Calculated properties

Formula, Symmetry, Case, experiment, Theory, Remark, Result
Be4ZnTe5, I-4m2, -, -, HSE06, -, calculated minimum direct band gap 2.660 eV; directional harmonic mean hole mass ⟨1/m_h*⟩⁻¹ 0.306 m0; median energy of optical transitions 5.899 eV
ErOF, "Cmme, #67", -, -, r2SCAN-L, -, volume 11.5 A^3/atom
RhSn, "P2₁3, #198", at 4.5 GPa, RhSn (P213) at ambient pressure: volume = 16.92 Å³/atom (diffraction), BEEF-vdW, -, volume 17.3 A^3/atom
Y₂MnS₄, "Fd3̄m, #227", "+3% strain along the [001] axis, no transverse cell relaxation", -, HSE06, -, largest atomic spin magnetic moment 4.346 Bohr magnetons
Al5Sb3Te3, Pmm2, +0.5% biaxial strain in the (001) plane, -, HSE06, -, cell parameter a 4.312 Å; cell parameter along the b axis 12.94 Å; unit-cell edge length c 6.135 Å; density 4.284 g/cm³; mean nearest-neighbor separation 2.628 Å; shortest Te–neighbor distance in the first coordination shell 2.559 Å
VNiGa, "P6₃/mmc, #194", -, -, HSE06, -, density of states within about 0.2 eV of the Fermi energy 0.648 states/eV per atom; G_H 64.09 GPa; VRH Young's modulus 172.5 GPa; elastic stiffness c11 333.5 GPa; elastic stiffness c12 150.0 GPa; elastic stiffness c13 114.8 GPa
SrZnGe₂O₆, "R3̄, #148", -, -, MACE-MPA-0 (machine-learned potential), without LO-TO splitting, highest Γ-point phonon frequency 610 1/cm
RuPt₂NiAl₄, "Cmmm, #65", (010) plane strained biaxially by +2%, -, r2SCAN, -, volume 13.5 A^3/atom
Ti2Mo5, R-3m, -, -, LAK, -, density of states within about 0.2 eV of the Fermi energy 0.751 states/eV per atom
Cu₂HgSiTe₃S, "Pc, #7", -, -, HSE06, -, ΔE_f -0.28 eV/atom
Ni₈CuAu₃, "P6̄m2, #187", at 3 GPa, -, GAM, doubtful, net spin moment 0.35 Bohr magnetons per atom
MnIn₂AlO₆, "R3, #146", -, -, PBEsol+DMFT, -, calculated band gap 1.13 eV